Computed values

| formula | symmetry | system | theory | remark | result | experiment |
|---|---|---|---|---|---|---|
| orthorhombic Pt₃Ti₂ | Fmmm | - | LDA | - | density of states N(E) averaged over approximately E_F ± 0.4 eV 0.756 states/eV per atom | - |
| monoclinic H₂Ti₆O₁₃ | C2/m | neutral Ti vacancy defect (VTi) (site 3 of 3), 42-atom cell | HSE06 | - | average outward displacement of the defect's nearest neighbors 0.335 angstrom; maximum host-atom displacement Δr_max 1.360 angstrom | - |
| trigonal Cd₃STe₂(112̄0) surface | P3m1 | 11.1 Å film | PBEsol | - | ionization potential 5.39 eV | - |
| hexagonal SnIrLu(101̄0) surface | P6̄2m | 19.3 Å film | HSE12 | doubtful: it includes the strain energy of another functional's geometry | surface formation energy 1.60 J/m^2 | - |
| hexagonal Mo₃Mg₂O₈ | P6₃mc | - | LDA | doubtful: this method may have relaxed the cell to another structure than the given one | computed widest gap in the density of states around E_F 0.809 eV; computed HOMO-LUMO gap 0.809 eV | - |
| tetragonal OsK₂O₂Cl₄(101) surface | I4/mmm | 21.7 Å film | PBEsol | - | surface formation energy 0.05 J/m^2 | - |
| monoclinic FeCaBaN₂(010) surface | C2/m | 9.9 Å film | HSE06 | not the ground state | density of states N(E) averaged over approximately E_F ± 0.2 eV 0.089 states/eV per atom; electron spin polarization in an energy window around E_F 99.93 %; largest local magnetic moment (spin contribution) 2.544 μ_B | - |
| monoclinic SbSeO | C2 | - | MACE-MPA-0+D3(BJ) (machine-learned potential) | doubtful: it relaxed to a cell whose proportions differ from the given one's by over 8% | B_0 32 GPa | - |
| tetragonal ordered In₀.₅Al₀.₅Sb(100) surface | P4̄m2 | 20.2 Å film | r2SCAN | - | electron affinity 3.92 eV | - |
| monoclinic KAsF₆(010) surface | C2/m | 15.4 Å film | HSE06 | - | computed direct gap E_g,dir 8.308 eV | - |
| Hf10VSnSb4 | C2 | - | PBEsol | - | density of states N(E) averaged over approximately E_F ± 0.4 eV 0.804 states/eV per atom | - |
| orthorhombic MgCa₂AsSb(100) surface | Cmc2₁ | 8.8 Å film | HSE06 | - | average nearest-neighbor distance 2.761 angstrom; extent of the slab's atomic coordinates along the surface normal 6.788 angstrom; separation of the closest pair of atoms 2.567 angstrom | - |
| ZrTa2Nb3 | P4/mmm | (110) surface, 9.3 Å film | HSEsol | - | density of states N(E) averaged over approximately E_F ± 0.2 eV 1.054 states/eV per atom | - |
| monoclinic ordered YSc₃Al₀.₅Ga₀.₅N₅ | C2 | - | SevenNet-l3i5 (machine-learned potential) | - | ΔE_f -1.55 eV per atom | - |
| monoclinic ordered PbS₀.₇₅Te₀.₂₅ | Cm | neutral interstitial H atom (Hᵢ), 32-atom cell, from the pure elements | rVV10 | - | formation energy E_f 0.78 eV | - |
| orthorhombic ZnBeTe₂ | Pmc2₁ | - | WC | doubtful: it includes the strain energy of another functional's geometry | ΔE_f -0.37 eV per atom | - |
| cubic RhLiNa₂H₆ | Fm3̄m | - | HSE06 | - | shear modulus (VRH average) 33.67 GPa; E_VRH 79.95 GPa; elastic modulus C11 80.08 GPa; elastic modulus C12 23.86 GPa; elastic modulus C44 37.99 GPa; Hill-averaged Poisson ratio 0.187 | - |
| monoclinic Ag₂Y₃Si₄(010) surface | C2/m | 6.3 Å film | PET-OMat-S (machine-learned potential) | - | surface formation energy 1.18 J/m^2 | - |
| tetragonal InAg₄Sc₅(110) surface | P4/mmm | 7.2 Å film | r2SCAN | - | density of states N(E) averaged over approximately E_F ± 0.2 eV 1.002 states/eV per atom | - |
| cubic Cu₄AuGd | F4̄3m | Zn substituting for Cu (ZnCu), 1 in 16 | r2SCAN | doubtful: it includes the strain energy of another functional's geometry | substitutional energy -0.22 eV | - |
| alpha-Co₂Si(110) surface | - | 8.8 Å film | PBEsol | - | magnetization M 0.40 Bohr magnetons per atom | - |
| tetragonal HgGeSb₂(110) surface | I4̄2d | 9.0 Å film | LDA | doubtful: it includes the strain energy of another functional's geometry | surface formation energy 0.56 J/m^2 | - |
| monoclinic ordered In₀.₅Ga₀.₅N | Pm | Zn substituting for Ga (ZnGa) (site 2 of 3), 1 in 6 | HSE06 | - | computed widest gap in the density of states around E_F 1.068 eV; computed HOMO-LUMO gap 0.000 eV | In0.5Ga0.5N (alloy, wurtzite, P63mc): band gap 1.75 eV (film, 295 K, optical absorption) |
| Th₂S₂SeH₂ | - | Bi substituting for Se (BiSe) in a sheet, 1 in 4 | HSE12 | - | electron affinity 6.48 eV | - |